Computed values

We ran LDA on Li4TiCO6 in C2 (-1% biaxial strain in the (001) plane) and found that its calculated band gap is 4.16 eV.

When Li$_{2}$InScO$_{4}$ in P-3m1 is calculated with PBEsol, the mean electron mass is 0.40 electron masses.

We ran PBEsol on AgSeVO$_{5}$ in Pbcm (-1.5% biaxial strain in the (100) plane) and found that its calculated smallest direct gap is 0.473 eV.

When CdZn$_{3}$S$_{2}$Te$_{2}$ in Cmm2 (+2% biaxial strain in the (010) plane, other dimensions held) is calculated with r2SCAN, the mean distance to the nearest neighbour is 2.499 Å, the shortest distance from Cd to its first shell of neighbours is 2.599 Å and the longest distance from Cd to its first shell of neighbours is 2.787 Å.

We ran MS2 on Li$_{4}$NbO$_{4}$ in I4/m and found that its density of states within about 0.2 eV of the Fermi level is 0.030 states/eV per atom.

When Sn$_{6}$S$_{3}$Se$_{2}$Te in P2/m is calculated with PET-OMat-S (machine-learned potential), the volume is 27.3 Å³ per atom.

We ran vdW-DF on PbSi$_{7}$ in R3m and found that its density of states within about 0.2 eV of the Fermi level is 0.115 states/eV per atom.

When InSbSe$_{3}$ in R3m (on the lattice of BiSbSe3) is calculated with LDA, the lowest optical phonon at the zone centre (negative if imaginary) is 44.11 cm⁻¹.

We ran PBE+D3(BJ) on In$_{5}$GaSbBi$_{5}$ in Pmm2 (+2% uniaxial strain along [010]) and found that its volume is 28.6 Å³ per atom.

When CdIn2SnO6 in P-6m2 is calculated with MACE-MPA-0 (machine-learned potential), the shear modulus (Hill average) is 16.79 GPa, the Young's modulus (Hill average) is 47.52 GPa, the elastic constant C11 is 184.3 GPa, the elastic constant C12 is 175.1 GPa, the elastic constant C13 is 60.93 GPa and the elastic constant C33 is 71.64 GPa.

We ran PET-OMat-S (machine-learned potential) on Mn$_{2}$Ni$_{4}$InSb in R-3m and found that its energy of formation is -0.13 eV per atom.

We ran PBEsol+D3(BJ) on LaBi2O4Cl in P4/mmm (+2.25% shear strain between [110] and [001]) (remark: without LO-TO splitting) and found that its top optical phonon is 525 cm⁻¹.

When Ta$_{3}$Sn in P6$_{3}$/mmc is calculated with PBEsol, the density is 14.90 g/cm³, the mean distance to the nearest neighbour is 2.845 Å, the lattice constant a is 5.896 Å, the lattice constant c is 4.898 Å and the mean distance from the Ta site to its 12 nearest neighbours is 2.958 Å.

We ran WC on Zn$_{4}$VN$_{4}$ in P-43m and found that its calculated band gap is 0.00 eV.

We ran HSE06 on SrCaZrTiO6 in P-42c and found that its calculated smallest direct gap is 4.446 eV.

When CdHgZn$_{2}$S$_{4}$ in P3m1 (-1% biaxial strain in the (0001) plane) is calculated with HSE06, the calculated smallest direct gap is 1.665 eV.

When ScCu$_{2}$GaO$_{4}$ in P-3m1 is calculated with HSEsol, the calculated band gap is 2.51 eV.

When Ti$_{2}$Ag in I4/mmm (+1.5% uniaxial strain along [110]) is calculated with PET-OMat-S (machine-learned potential), the energy relative to the unstrained cell is 0.903 meV/atom and the uniaxial stress, positive in tension is 1.103 GPa.

We ran PBE+U on Ni2Pb3O8 in C2 and found that its net moment is 0.00 μB per atom.

When IrCo$_{2}$NiAl$_{4}$ in P4/mmm is calculated with LDA, the density of states within about 0.2 eV of the Fermi level is 0.575 states/eV per atom, the spin polarisation near the Fermi level is 4.92 % and the largest spin moment on one atom is 0.104 μB.

When Mg$_{3}$PSb in P3m1 is calculated with RPBE (remark: doubtful), the mean electron mass is 0.23 electron masses.

When NaFeO$_{2}$ in R-3m (no spin) is calculated with LDA, the volume is 9.0 Å³ per atom. Experimentally, NaFeO2 (Pna21) has a volume of 13.60 Å³/atom (diffraction).

We ran MACE-MPA-0 (machine-learned potential) on cubic SrSnO$_{3}$ in Pm-3m and found that its volume is 13.9 Å³ per atom. Measurements on SrSnO3 (Pnma) find a volume of 13.13 Å³/atom (diffraction).

We ran LDA on Ag2Li4BiSb in P4/nmm (-0.5% uniaxial strain along [100]) and found that its volume is 16.9 Å³ per atom.

When VMoAs$_{2}$ in P-6m2 is calculated with MACE-MPA-0 (machine-learned potential), the volume is 15.9 Å³ per atom.

We ran PET-OMat-S (machine-learned potential) on PtAs$_{2}$ in Pnnm and found that its shear modulus (Hill average) is 59.57 GPa, its Young's modulus (Hill average) is 155.5 GPa, its Poisson's ratio (Hill average) is 0.305, its longitudinal speed of sound in a polycrystal is 4.630 km/s, its transverse speed of sound in a polycrystal is 2.453 km/s and its elastic Debye temperature is 304.4 K. When PtAs2 (Pa-3) is measured, the Debye temperature is 325 K (approximate).

When Cd$_{4}$Zn$_{4}$STe$_{7}$ in Cm is calculated with MACE-MPA-0+D3(BJ) (machine-learned potential), the lowest optical phonon at the zone centre (negative if imaginary) is 23.72 cm⁻¹.

When InN in F-43m (-4.5% biaxial strain in the (001) plane) is calculated with PBE+D3 (remark: without LO-TO splitting), the top optical phonon is 498 cm⁻¹. In the lab, InN (F-43m) shows a highest zone-centre phonon of 457 cm⁻¹ (film, Raman scattering).

When Ni2In-type MnNiGe (-1% biaxial strain in the (0001) plane) is calculated with PBE, the net moment is 0.95 μB per atom.

When TaSbO5 in I4mm is calculated with PBEsol, the calculated band gap is 1.40 eV.

We ran LDA on ordered Sn$_{1.5}$Si$_{1.5}$N$_{4}$ in Pm (+2.4% biaxial strain in the (010) plane) and found that its mean electron mass is 0.30 electron masses.

We ran MS2 on fcc Ni (no spin) (remark: doubtful) and found that its density of states within about 0.4 eV of the Fermi level is 1.960 states/eV per atom.